Compound & Symmetry & System & lab value & Theory & Remark & Result \\
\hline
Ga$_2$BiSbSe$_4$Te$_2$ & Cm & constrained to the In$_2$BiSbSe$_4$Te$_2$ lattice & - & HSE06+D3(BJ) & - & calculated energy band gap 0.30 eV \\
ordered GaP$_{0.4}$As$_{0.6}$ & I$\bar{4}$m2 & constrained to the In$_5$P$_2$As$_3$ lattice & unstrained GaP0.4As0.6 (alloy, F-43m): band gap = 1.91 eV (300 K) & PBE0 & - & calculated direct gap E$_g$,dir 0.436 eV \\
Mo-Pt-Ni compound MoPtNi$_2$ & I$\bar{4}$m2 & - & - & DFT-r2SCAN & - & average DOS within approximately ±0.2 eV of the Fermi level 0.750 states/eV per atom; mean Fermi velocity ⟨v$_F$⟩ 3.205 10⁵ m/s; free-carrier plasma energy averaged over all directions 4.246 eV; basal-plane Drude plasma energy ħω_p 4.866 eV; ħω_p,c 2.592 eV; directionally averaged resistivity–mean free path product 10.00 10⁻¹⁶ Ω m² \\
ordered TiTa$_{0.5}$Nb$_{1.5}$ & Cmmm & constrained to the Ti$_2$TaMo$_3$ lattice & - & DFT-HSE06 & - & lowest q = 0 optical phonon frequency ν$_{opt}$ (minus sign if imaginary) 76.53 cm-1 \\
Ta-Ag-Al compound Ta$_2$AgAl$_5$ & P4/mmm & - & - & DFT-r2SCAN & - & formation energy -0.11 eV atom⁻¹ \\
ordered Zr$_{1.5}$Ti$_{0.5}$ZnN & Pm & - & - & DFT-PBEsol & - & longitudinal wave velocity of the polycrystalline aggregate 6.018 km s⁻¹; transverse elastic wave velocity in the polycrystal 3.399 km s⁻¹; θ$_D$^el 457.6 K \\
NaLaRuH6 & F-43m & - & - & PET-OMAD-S (machine-learned potential) & - & bulk elastic modulus 55 GPa \\
Na8Se3S & Pm-3m & - & - & DFT (LDA) & doubtful: it includes the strain energy of another functional's geometry & energy relative to the composition-weighted average of Na$_2$S and Na$_2$Se in their Fm$\bar{3}$m forms 2.908 meV atom⁻¹ \\
PbHgSe$_2$ (lead mercury selenide) & P3m1 & - & - & DFT-r2SCAN & - & calculated energy band gap 0.48 eV \\
In2O3 & C2/m & +1.5% uniaxial strain along [100] & unstrained In2O3 (cubic, Ia-3): band gap = 2.8 eV (direct) & PBE0 & - & calculated direct gap E$_g$,dir 2.944 eV; strain energy E$_s$ 0.803 meV atom⁻¹; longitudinal stress in uniaxial tension (+) or compression (−) 1.374 GPa \\
ordered Ga$_{0.5}$Al$_{1.5}$PBi & R3m & - & - & DFT-PBEsol & - & lowest q = 0 optical phonon frequency ν$_{opt}$ (minus sign if imaginary) 26.00 cm-1 \\
ordered Zr$_{0.5}$Ti$_{0.5}$Se$_2$ & P2/m & - & - & BEEF-vdW & doubtful: it relaxed to a cell whose proportions differ from the given one's by over 8% & lowest q = 0 optical phonon frequency ν$_{opt}$ (minus sign if imaginary) -93.32 cm-1 \\
CsGaSe$_2$ (cesium gallium selenide) & C2/c & external pressure of 0.5 GPa & - & DFT-HSE06 & - & calculated energy band gap 3.58 eV \\
body-centered cubic K & - & under biaxial strain of +2% in the (001) plane, other dimensions fixed & - & HISS & - & average DOS within approximately ±0.2 eV of the Fermi level 0.683 states/eV per atom; mean Fermi velocity ⟨v$_F$⟩ 9.357 10⁵ m/s \\
Sr$_2$AlNbO$_6$ (strontium aluminum niobium oxide) & Fm$\bar{3}$m & +1% isotropic strain within the (110) plane & - & DFT-PBEsol & - & relative permittivity ε$_r$ (electronic contribution, averaged over directions) 4.640; n$_{avg}$ (long-wavelength limit, mean over directions) 2.154 \\
Cd$_2$Sn$_2$BiAs$_3$ (cadmium tin bismuth arsenide) & C2 & - & - & DFT-r2SCAN & - & lowest q = 0 optical phonon frequency ν$_{opt}$ (minus sign if imaginary) 35.30 cm-1 \\